Compound & Symmetry & Case & Functional & Remark & Result & measured \\
\hline
Sn2PbSi5 & No. 111 & - & vdW-DF3-opt1 & - & mean density of states in a window of roughly ±0.2 eV centred on EF 0.021 states/eV per atom & - \\
CdYAl & P63/mmc & - & DFT-PBEsol & - & formation enthalpy -0.42 eV per atom & - \\
Ca3Nb2O8 & C2/m & - & MACE-MPA-0 (machine-learned potential) & - & mean atomic volume 15.5 A^3/atom & - \\
BaIrSiO6 & No. 149 & +2% uniaxial strain along [11-20], other dimensions held & DFT (r2SCAN) & - & mean nearest-neighbor separation 1.914 Å; shortest O nearest-neighbour distance 1.797 Å; distance from O to its farthest first-shell neighbor 1.945 Å & - \\
BaCaPt2O6 & Amm2 & - & DFT (r2SCAN) & - & formation enthalpy -1.67 eV per atom & - \\
tetragonal YSi2 & - & -1.5% uniaxial strain along [100] & DFT (r2SCAN) & - & mean atomic volume 19.2 A^3/atom & unstrained YSi2 (P6/mmm): volume 17.71 Å³/atom (diffraction) \\
Mg2Sc3Cu & No. 123 & - & MACE-MPA-0 (machine-learned potential) & - & compression modulus 53 GPa & - \\
PtB & Cmcm & - & DFT-PBEsol & without LO-TO splitting & top zone-centre optical mode 707 cm⁻¹ & - \\